DFT results

Q: What does hybrid DFT (HSE06) give for K2AuCoO4 (potassium gold cobalt oxide) (Pm, monoclinic)?
A: The largest atomic spin magnetic moment is 1.786 μB.

Q: What does DFT (r2SCAN) give for CuCd2As2O8 (P-1, triclinic)?
A: The largest atomic spin magnetic moment is 0.694 μB.

Task: estimate the optB86b-vdW+U result for MnCu2SiS4 (Pmn21).
Answer: largest atomic spin magnetic moment 4.505 μB
Experimentally, MnCu2SiS4 (Pmn21) has an ordered moment of 4.1 μB (for Mn, 2 K, neutron powder diffraction).

Task: estimate the DFT (r2SCAN) result for Rb2MoF4Br2 (I4/mmm, tetragonal) (remark: doubtful: two programs disagree under PBEsol).
Answer: largest atomic spin magnetic moment 1.201 μB

Task: estimate the DFT (r2SCAN) result for Rb2MoCl4Br2 (I4/mmm, tetragonal).
Answer: largest atomic spin magnetic moment 1.503 μB

Q: What does DFT (r2SCAN) give for FeO2 (iron dioxide) (P42nm, tetragonal)?
A: The largest atomic spin magnetic moment is 1.713 μB.

Q: What does PBEsol+U give for TmBi2O4Br (P4/mmm, tetragonal) (+0.75% biaxial strain parallel to (001))?
A: The largest atomic spin magnetic moment is 1.953 μB and the average in-plane normal stress (+ tensile, − compressive) is 1.751 GPa.

Q: What does DFT-LDA give for Sc2V2O7 (C2/m)?
A: The largest atomic spin magnetic moment is 0.696 μB.

Task: estimate the HSE06+D3 result for CdI2-type vanadium diiodide (+3% axial strain in the [1-100] direction).
Answer: largest atomic spin magnetic moment 2.703 μB, E(ε) − E(0) 4.692 meV/atom and longitudinal stress in uniaxial tension (+) or compression (−) 1.495 GPa

Q: What does hybrid DFT (HSE06) give for CaNi4O8 (calcium nickel oxide) (R-3m, rhombohedral) (+1% biaxial strain parallel to (0001))?
A: The largest atomic spin magnetic moment is 1.702 μB.

Q: What does PBEsol+SOC give for rhombohedral nickel trifluoride (R-3c, rhombohedral)?
A: The largest atomic spin magnetic moment is 0.784 μB and the maximum on-site orbital magnetic moment (absolute value) is 0.051 μB.

Q: What does hybrid DFT (HSE06) give for Fr2MnI2Cl4 (I4/mmm, tetragonal) (-1% biaxial strain parallel to (001))?
A: The largest atomic spin magnetic moment is 3.484 μB, the E(ε) − E(0) is 1.321 meV/atom and the average in-plane normal stress (+ tensile, − compressive) is 0.299 GPa.